First-principles data

| formula | symmetry | case | functional | average volume per atom [Å3/atom] | measured |
|---|---|---|---|---|---|
| orthorhombic perovskite NaNiF₃ | - | - | r²SCAN+U | 11 | volume 11.42 Å³/atom (293 K, diffraction) |
| LuAgAl | Pnma | - | r2SCAN | 20 | - |
| Y₃Th₃O₄Te₁₀ | Amm2 | no spin | r²SCAN+rVV10 | 25 | - |
| MoTcCl₇ | P1 | - | r²SCAN+rVV10 | 23 | - |
| Mo₉P | P4/m | - | PBE | 15 | - |
| Fe3ScO6 | R3 | - | r2SCAN | 10 | - |
| Sc₃Ti₂Sn₃ | P6₃/mcm | - | r2SCAN | 22 | - |
| NiZn₂Ga₂ | Pn3̄m | - | r2SCAN | 16 | - |
| LiTiO₂ | I4₁/a | - | r²SCAN+U | 9 | - |
| MgCuBe | Cmcm | - | r2SCAN | 13 | - |
| CeRhAs | Pnma | - | PBE | 20 | volume 19.92 Å³/atom (diffraction) |
| NaZr₃Se₆ | R3̄ | - | r²SCAN+rVV10 | 26 | - |
| KLaF4 | R-3m | - | r2SCAN | 18 | - |
| CeMoO3 | Pnma | - | r²SCAN+U | 13 | - |
| MgMn₂Bi₂ | P4₂/nnm | - | r²SCAN+rVV10 | 28 | - |
| KCuCoS₂ | I4̄m2 | - | r2SCAN | 20 | - |
| LaRh₂Si₂ | I4/mmm | - | PBE | 18 | - |
| Cs₂BaSrBi₂ | P4/nmm | - | r²SCAN+rVV10 | 51 | - |
| HgP₂N₄ | I4̄ | - | r2SCAN | 12 | - |
| Tl2HgSnTe4 | I-42m | - | PBEsol | 31 | volume 31.54 Å³/atom (175 K, diffraction) |
| Cs₂KMgCl₅ | Pmm2 | - | r²SCAN+rVV10 | 32 | - |
| ZnZr(BO3)2 | P-31c | - | PBE | 10 | - |
| AgPd₂Br₅ | Fdd2 | no spin | r²SCAN+rVV10 | 25 | - |
| LaLuSe2 | R-3m | - | r2SCAN | 25 | - |